Computed values

* Ir$_{2}$CdGa (No. 65): r2SCAN+SOC mean atomic volume 15.2 Å3/atom
* ZrO$_{2}$ (No. 137): DFT-PBEsol mean atomic volume 11.1 Å3/atom [lab value: volume 11.16 Å³/atom (diffraction)]
* Rb$_{2}$AgAsF$_{6}$ (No. 225): DFT-PBEsol mean atomic volume 17.3 Å3/atom
* AgAs$_{3}$O$_{6}$ (No. 10): MS-B86bl mean atomic volume 14.1 Å3/atom
* ScCdAlO4 (R3m): DFT-r2SCAN mean atomic volume 11.8 Å3/atom
* Pt4Ag (C2/m): DFT-PBEsol mean atomic volume 15.3 Å3/atom
* K$_{2}$Li$_{2}$STe (No. 99): WC mean atomic volume 25.1 Å3/atom
* MgZnAl (P-62m): revTPSS mean atomic volume 17.1 Å3/atom
* δ-Pd$_{2}$Al$_{3}$ (No. 164), -1% equibiaxial strain in (11$\bar{2}$0): SCAN mean atomic volume 15.4 Å3/atom
* FrOsF$_{6}$ (No. 166), -1% equibiaxial strain in (10$\bar{1}$0): DFT-r2SCAN mean atomic volume 19.4 Å3/atom
* MnTe (Cmc21), +1.6% uniaxial strain along [100]: optB88-vdW+U mean atomic volume 33.3 Å3/atom [lab value: unstrained MnTe (P63/mmc): volume 25.70 Å³/atom (300 K, diffraction)]
* RbMgBi (No. 129), -2.25% equibiaxial strain in (110): PET-OMat-S (machine-learned potential) mean atomic volume 36.0 Å3/atom
* In$_{3}$Ga$_{4}$P$_{4}$As$_{3}$ (No. 160): DFT-r2SCAN mean atomic volume 23.7 Å3/atom
* Sn$_{4}$Ge$_{3}$Pb$_{2}$Si (No. 160): DFT-PBEsol mean atomic volume 30.7 Å3/atom
* NbMn$_{4}$Cd (No. 216): DFT-HSE06 mean atomic volume 17.8 Å3/atom
* ZrTa$_{2}$Rh$_{9}$ (No. 164), -2% uniaxial strain parallel to [11$\bar{2}$0]: DFT-PBEsol mean atomic volume 14.3 Å3/atom